{"compound": "Ba3ZrPb2O9", "space_group": "P-3m1", "method": "PBEsol", "G_H [GPa]": 75.50, "Young's modulus (Voigt–Reuss–Hill average) [GPa]": 190.7, "C11 [GPa]": 231.3, "C12 [GPa]": 81.46, "C13 [GPa]": 89.10}
{"compound": "InBNSb", "space_group": "P-6m2", "method": "PBE+D3(BJ)", "G_H [GPa]": 29.06, "Young's modulus (Voigt–Reuss–Hill average) [GPa]": 75.29, "C11 [GPa]": 272.5, "C12 [GPa]": 126.8, "C13 [GPa]": 10.10, "C33 [GPa]": 27.87}
{"compound": "HfSSe", "space_group": "P21/m", "method": "PBE+D3(BJ)", "G_H [GPa]": 26.71, "Young's modulus (Voigt–Reuss–Hill average) [GPa]": 64.48, "ν_VRH": 0.207}
{"compound": "TaSiCSn", "space_group": "Pmn21", "method": "MACE-MPA-0 (machine-learned potential)", "remark": "doubtful: it relaxed to a cell whose proportions differ from the given one's by over 8%", "G_H [GPa]": 59.00, "Young's modulus (Voigt–Reuss–Hill average) [GPa]": 153.9, "ν_VRH": 0.304, "speed of sound (longitudinal, polycrystalline) [km/s]": 4.827, "S-wave velocity of the polycrystalline material [km/s]": 2.560, "Debye temperature (elastic) [K]": 340.4}
{"compound": "Zn₂CuO₃", "space_group": "Cm, no. 8", "method": "MACE-MPA-0 (machine-learned potential)", "G_H [GPa]": 28.27, "Young's modulus (Voigt–Reuss–Hill average) [GPa]": 78.78}
{"compound": "HfSrO₃", "space_group": "Pm3̄m, no. 221", "system": "on the lattice of SrTiO3", "method": "PET-MAD-S 1.6 (machine-learned potential)", "G_H [GPa]": 154.4, "Young's modulus (Voigt–Reuss–Hill average) [GPa]": 401.1, "C11 [GPa]": 695.9, "C12 [GPa]": 150.8, "C44 [GPa]": 103.5, "ν_VRH": 0.299, "experimental value": "unstrained HfSrO3 (orthorhombic perovskite, Pnma): shear modulus = 87.9 GPa (ceramic, 298 K, 91% dense, ultrasonic pulse-echo); unstrained HfSrO3 (perovskite, Pnma): Young's modulus = 220 GPa (polycrystal, 91% dense)"}
{"compound": "Fe2GaB2", "space_group": "Cmmm", "method": "MACE-MPA-0 (machine-learned potential)", "G_H [GPa]": 101.7, "Young's modulus (Voigt–Reuss–Hill average) [GPa]": 256.8, "ν_VRH": 0.263, "speed of sound (longitudinal, polycrystalline) [km/s]": 6.488, "S-wave velocity of the polycrystalline material [km/s]": 3.680, "Debye temperature (elastic) [K]": 586.1}
{"compound": "Zr₄C₃N", "space_group": "Pm3̄m, no. 221", "system": "on the lattice of Ti4C3N", "method": "PET-MAD-S 1.6 (machine-learned potential)", "G_H [GPa]": 283.5, "Young's modulus (Voigt–Reuss–Hill average) [GPa]": 726.0, "C11 [GPa]": 1238, "C12 [GPa]": 208.2, "C44 [GPa]": 185.8}
{"compound": "ordered KCd₀.₅Zn₀.₅Sb", "space_group": "P6̄m2, no. 187", "method": "r2SCAN", "G_H [GPa]": 17.87, "Young's modulus (Voigt–Reuss–Hill average) [GPa]": 43.57, "C11 [GPa]": 82.23, "C12 [GPa]": 28.69, "C13 [GPa]": 7.74}
{"compound": "In4NPAs2", "space_group": "Cm", "method": "PET-OMat-S (machine-learned potential)", "G_H [GPa]": 27.85, "Young's modulus (Voigt–Reuss–Hill average) [GPa]": 72.11, "highest Γ-point phonon frequency of the simulation cell [cm^-1]": 450.6, "energy relative to the Pm ordering with 62% unlike pairs [meV/atom]": 14.21}
{"compound": "Ti₂N₂O", "space_group": "Cmc2₁, no. 36", "method": "r2SCAN", "G_H [GPa]": 31.01, "Young's modulus (Voigt–Reuss–Hill average) [GPa]": 83.97, "ν_VRH": 0.354, "speed of sound (longitudinal, polycrystalline) [km/s]": 6.954, "S-wave velocity of the polycrystalline material [km/s]": 3.306}
{"compound": "graphite (C)", "space_group": "P6₃/mmc, no. 194", "method": "LDA", "G_H [GPa]": 117.0, "Young's modulus (Voigt–Reuss–Hill average) [GPa]": 282.0, "C11 [GPa]": 1088, "C12 [GPa]": 209.6, "C13 [GPa]": -2.68, "C33 [GPa]": 30.21, "experimental value": "shear modulus = 9.7 GPa (graphite, polycrystal, 298 K, isotropic graphite, extrapolated to zero porosity), Young's modulus = 1000 GPa (graphite, single crystal, whisker, tensile along whisker axis), C11 = 1109 GPa (graphite), C12 = 180 GPa (graphite, single crystal, 293 K), C13 = 15 GPa (graphite, 298 K, highly ordered pyrolytic graphite, in air), C33 = 38.7 GPa (single crystal, 300 K)"}
{"compound": "BiBa₄Sb", "space_group": "Cmmm, no. 65", "method": "MACE-MPA-0 (machine-learned potential)", "G_H [GPa]": 11.72, "Young's modulus (Voigt–Reuss–Hill average) [GPa]": 29.75, "highest Γ-point phonon frequency of the simulation cell [cm^-1]": 92.65, "E − E(I4mm ordering) [meV/atom]": 1.677}
{"compound": "Mg2PCl", "space_group": "R3m", "method": "PET-OMat-S+D3(BJ) (machine-learned potential)", "G_H [GPa]": 12.79, "Young's modulus (Voigt–Reuss–Hill average) [GPa]": 34.26, "C11 [GPa]": 81.35, "C12 [GPa]": 46.48, "C13 [GPa]": 15.99, "C33 [GPa]": 38.80}
{"compound": "ordered Sn₀.₄Si₀.₆C", "space_group": "R3m, no. 160", "method": "MACE-MPA-0 (machine-learned potential)", "G_H [GPa]": 57.08, "Young's modulus (Voigt–Reuss–Hill average) [GPa]": 143.8, "C11 [GPa]": 195.1, "C12 [GPa]": 59.98, "C13 [GPa]": 39.01, "C33 [GPa]": 234.2}
{"compound": "AgYSTe", "space_group": "Pmm2, no. 25", "method": "PBEsol", "G_H [GPa]": 29.65, "Young's modulus (Voigt–Reuss–Hill average) [GPa]": 74.39, "ν_VRH": 0.254, "speed of sound (longitudinal, polycrystalline) [km/s]": 3.862, "S-wave velocity of the polycrystalline material [km/s]": 2.217}
{"compound": "ZrFeO₃", "space_group": "R3c, no. 161", "method": "SevenNet-0 (machine-learned potential)", "G_H [GPa]": 44.59, "Young's modulus (Voigt–Reuss–Hill average) [GPa]": 120.6, "C11 [GPa]": 210.2, "C12 [GPa]": 119.0, "C13 [GPa]": 102.1, "C33 [GPa]": 169.7}
{"compound": "SnZrBa₂O₆", "space_group": "P4/mmm, no. 123", "method": "SevenNet-l3i5 (machine-learned potential)", "G_H [GPa]": 89.26, "Young's modulus (Voigt–Reuss–Hill average) [GPa]": 222.3, "C11 [GPa]": 274.2, "C12 [GPa]": 77.69, "C13 [GPa]": 81.65, "C33 [GPa]": 278.9}
{"compound": "ordered In₀.₆Ga₀.₂Sc₀.₂N", "space_group": "R3m, no. 160", "method": "PET-OMat-S (machine-learned potential)", "G_H [GPa]": 55.31, "Young's modulus (Voigt–Reuss–Hill average) [GPa]": 145.1, "C11 [GPa]": 214.4, "C12 [GPa]": 89.19, "C13 [GPa]": 74.77, "C33 [GPa]": 247.3}
{"compound": "Ga₂InAsSb₂", "space_group": "I4̄m2, no. 119", "system": "on the lattice of InGa2PSb2", "method": "PET-MAD-S 1.6 (machine-learned potential)", "G_H [GPa]": 27.72, "Young's modulus (Voigt–Reuss–Hill average) [GPa]": 71.87, "C11 [GPa]": 101.8, "C12 [GPa]": 28.07, "C13 [GPa]": 45.99, "C33 [GPa]": 85.82}
{"compound": "ordered Zr₀.₅Ti₀.₅GeSi", "space_group": "F222, no. 22", "method": "PET-OMat-S (machine-learned potential)", "G_H [GPa]": 81.80, "Young's modulus (Voigt–Reuss–Hill average) [GPa]": 198.8}
{"compound": "MnFe7B4", "space_group": "Cmm2", "method": "MACE-MPA-0 (machine-learned potential)", "G_H [GPa]": 147.3, "Young's modulus (Voigt–Reuss–Hill average) [GPa]": 358.4, "ν_VRH": 0.216, "speed of sound (longitudinal, polycrystalline) [km/s]": 7.336, "S-wave velocity of the polycrystalline material [km/s]": 4.415, "Debye temperature (elastic) [K]": 700.1}
{"compound": "IrRhPd2", "space_group": "C2/m", "method": "MACE-MPA-0 (machine-learned potential)", "G_H [GPa]": 104.8, "Young's modulus (Voigt–Reuss–Hill average) [GPa]": 274.1, "ν_VRH": 0.308, "speed of sound (longitudinal, polycrystalline) [km/s]": 5.128, "S-wave velocity of the polycrystalline material [km/s]": 2.701, "Debye temperature (elastic) [K]": 367.2}
{"compound": "NiCoIrAl3", "space_group": "P4mm", "method": "PET-OMat-S (machine-learned potential)", "G_H [GPa]": 93.49, "Young's modulus (Voigt–Reuss–Hill average) [GPa]": 239.6, "C11 [GPa]": 272.4, "C12 [GPa]": 133.9, "C13 [GPa]": 144.3, "C33 [GPa]": 253.4}